Computed values

r²SCAN gives CaBe2As2 in P-3m1 a formation energy from the elements of -0.76 eV atom⁻¹.
PBEsol gives Ag3O in P-31m a product λ⟨ω²⟩ of EPC constant and mean square phonon frequency of 105 meV² and an ωln of 16.3 meV.
r²SCAN, of the electrons alone gives triclinic LiZnI₇ in P1 an index of refraction of 2.215.
r²SCAN+D4 gives NbCO4 in Cmmm a lowest optical phonon frequency of -89 cm⁻¹ and a highest Γ-point phonon frequency including LO–TO splitting of 1798 cm⁻¹.
r²SCAN predicts that tetragonal Cs₂PdH₄ in I4/mmm has a density of 3.60 g/cm³, a formation energy with respect to competing phases of -29 meV per atom and an E_coh of 2.46 eV atom⁻¹.
r²SCAN predicts that monoclinic Zn₃(BO₃)₂ in C2/c (remark: or more) has a highest hole effective mass in any crystal direction of 50 m₀.
a calculation of effective masses (r²SCAN on HSE06's structure, without spin-orbit coupling) predicts that orthorhombic Bi₂WO₆ in Fmm2 (remark: or more) has a largest principal value of the conduction-band effective mass tensor of 50 m₀.
r²SCAN gives SrAlSi3 in I4mm a bandwidth of hyperbolic dispersion of 1.09 eV, a CIELAB chroma of 6, a L* value of 78, a colour coordinate a* of 4, a color coordinate b* of -4 and a smallest principal value of ħω_p of 1.52 eV.
HSE06 predicts that α-MgCl₂ in R3̄m has a calculated bandgap energy of 6.97 eV. In the lab, MgCl2 (R-3m) shows a band gap of 9.2 eV.
r²SCAN gives trigonal CdIn₂S₄ in P3̄m1 a calculated bandgap energy of 0.84 eV. Experimentally, CdIn2S4 (Fd-3m) has a band gap of 2.35 eV (single crystal, room-temperature optical absorption).
rev-vdW-DF2 predicts that rhombohedral Tl₂BrF in R3̄m has a V/N of 28.2 Å^3/atom.
r²SCAN gives cubic ScIrS in F4̄3m a density of 8.45 g/cm³, a formation energy with respect to competing phases of 711 meV per atom, an E_coh of 5.52 eV atom⁻¹ and a density of states at the Fermi level of 0.06 per eV per atom.